Computed values

When Ta2AsP [Imm2] (-0.8% isotropic strain within the (100) plane) is calculated with PBEsol, the a-axis length is 3.374 Å, the length of lattice vector b is 3.363 Å, the c-axis lattice parameter is 11.36 Å, the ρ is 12.05 g/cm3, the mean nearest-neighbour distance is 2.532 Å and the shortest center-to-vertex distance in the Ta coordination polyhedron is 2.504 Å.
We ran r2SCAN on SnGe3Te4 [Cm] (remark: doubtful: it includes the strain energy of another functional's geometry) and found that its formation energy is -0.1 eV/atom.
We ran LDA on Ga3AlN2AsP [Cm] and found that its a-axis length is 7.050 Å, its length of lattice vector b is 7.018 Å, its c-axis lattice parameter is 4.961 Å, its ρ is 5.008 g/cm3, its mean nearest-neighbour distance is 2.069 Å and its conventional unit cell angle β is 90.07 degrees.
We ran Stillinger-Weber (force field) on Zn6SeTe5 [P3m1] (uniaxial [1-100] strain of -1%) and found that its V/N is 27 A^3/atom.
We ran PET-MAD-S 1.6 (machine-learned potential) on RuCoPtSi6 [Imm2] (remark: doubtful: it relaxed to a cell whose proportions differ from the given one's by over 8%) and found that its V/N is 14 A^3/atom.
We ran LDA on Na5Cl4Br [R-3m] (+2.4% biaxial strain in (0001), no Poisson relaxation) and found that its effective mass of electrons is 0.36 m0.
When Fe5Co4Pd [P4/mmm] (-1% isotropic strain within the (001) plane) is calculated with EAM (force field) (remark: doubtful: it relaxed to a cell whose proportions differ from the given one's by over 8%), the strain energy per atom is 0.690 meV/atom and the average in-plane normal stress (+ tensile, − compressive) is -0.885 GPa.
When RuNb3O8 [Immm] is calculated with PBEsol, the V/N is 11 A^3/atom.
We ran optB88-vdW on Cu2H2OS [Pm] (-0.8% isotropic strain within the (001) plane) (remark: doubtful: it relaxed to a cell whose proportions differ from the given one's by over 8%) and found that its V/N is 11 A^3/atom.
We ran PET-OMat-S (machine-learned potential) on iridium(IV) oxide (IrO2) [P42/mnm] (-2.25% isotropic strain within the (001) plane) and found that its strain energy per atom is 15.15 meV/atom and its average in-plane normal stress (+ tensile, − compressive) is -10.37 GPa.
We ran PBE on Ba2SbI [P4/mmm] and found that its formation energy is -1.4 eV/atom.
We ran PBE on BaSrZr2O6 [P4/mmm] and found that its total energy with respect to the Pmm2 structure is 0.60 meV/atom.
We ran HSE06@PBE on GaInO3 [R3m] and found that its calculated band gap is 1.8 eV. In experiments on GaInO3 (β-Ga2O3 type, C2/m), the band gap is 3.3 eV (approximate).
We ran HSE06+D3(BJ)-ATM on Sc4AlN5 [I4/mmm] and found that its calculated band gap is 1.1 eV.
When burnt lime (CaO) (external pressure of 9 GPa) is calculated with r2SCAN, the a-axis length is 4.704 Å, the ρ is 3.579 g/cm3, the mean nearest-neighbour distance is 2.352 Å, the shortest center-to-vertex distance in the O coordination polyhedron is 2.352 Å, the longest O bond length in the first coordination shell is 2.352 Å and the change in cell volume is -6.435 %. In experiments on CaO (cF8, Fm-3m) at ambient pressure, a = 4.8 Å. In experiments on CaO (lime, Fm-3m) at ambient pressure, the density is 3.346 g/cm³ (from cell volume).
We ran PBE on Fe2OSe [I-4m2] (remark: not the ground state) and found that its net magnetic moment μ is 1.4 μB per atom.
When a nanosheet of VReS4 is calculated with PBE, the electron affinity is 4.5 eV.
When monoclinic CoGe [C2/m] (-1.6% biaxial strain in the (001) plane) is calculated with PBEsol, the a-axis length is 11.35 Å, the length of lattice vector b is 3.653 Å, the c-axis lattice parameter is 4.918 Å, the ρ is 8.699 g/cm3, the mean nearest-neighbour distance is 2.346 Å and the shortest center-to-vertex distance in the Ge coordination polyhedron is 2.327 Å. As measured, CoGe (C2/m) has a = 11.65, b = 3.807, c = 4.945 Å (on the paper's own axes). As measured, unstrained CoGe (Ni3Sn4 type, C2/m) has a density of 8.24 g/cm³ (pycnometric).
When TaNbW2S8 [Pmm2] (+1.5% isotropic strain within the (010) plane) is calculated with GFN1-xTB (tight binding), the V/N is 17 A^3/atom.
When ZrTaNb2N4 [Pmm2] is calculated with PW91, the average DOS within approximately ±0.2 eV of the Fermi level is 0.340 states/eV per atom.
We ran PET-MAD-S 1.6 (machine-learned potential) on YAlN2 [P4/mmm] (at the lattice parameters of YScN2) and found that its lowest zone-center optical phonon frequency (negative if imaginary) is -348.6 cm-1.
When Pb2HfTiO6 [R3m] is calculated with WC, the mh* (harmonic average over directions) is 0.621 m0.
We ran PET-OMat-S (machine-learned potential) on Bi2MnAlO6 [P4/mmm] (at 8 GPa) and found that its V/N is 11 A^3/atom.
When Sr4ZrO6 [R-3c] is calculated with SevenNet-l3i5 (machine-learned potential), the bulk modulus B is 85 GPa.
When M'-yttrium orthotantalate (+3% biaxial strain in (100), no Poisson relaxation) is calculated with RPBE, the calculated minimum direct energy gap is 4.399 eV. When unstrained YTaO4 (C2/c) is measured, the optical gap is 5.0 eV (single crystal, absorption edge from Tauc plots of polarized transmittance).
We ran PBE on Ge5SnN8 [Pm] (-1% biaxial strain in the (100) plane) and found that its a-axis length is 8.217 Å, its length of lattice vector b is 3.139 Å, its c-axis lattice parameter is 8.201 Å, its ρ is 5.317 g/cm3, its mean nearest-neighbour distance is 1.861 Å and its shortest center-to-vertex distance in the Sn coordination polyhedron is 1.976 Å.
When Hf2Ti2VSi3 [Pm] (+1.5% isotropic strain within the (010) plane) is calculated with PBE, the net magnetic moment μ is 0.1 μB per atom.
When Co4GaGe3 [Pmc21] is calculated with LDA (remark: doubtful: it includes the strain energy of another functional's geometry), the formation energy is -0.3 eV/atom.
When WSnS4 [P-6m2] is calculated with PBE+D3(BJ), the formation energy is -0.5 eV/atom.
We ran PBEsol on Hf3C2 [P63/mmc] and found that its formation energy is -0.8 eV/atom.
We ran WC on a nanosheet of gallium monosulfide (GaS) and found that its electron affinity is 3.6 eV.
When SrNbO3 [P4/mbm] (uniaxial [001] strain of +1.6%) is calculated with LDA, the average DOS within approximately ±0.2 eV of the Fermi level is 0.252 states/eV per atom, the strain energy per atom is 2.770 meV/atom and the uniaxial normal stress (compression negative) is 4.405 GPa.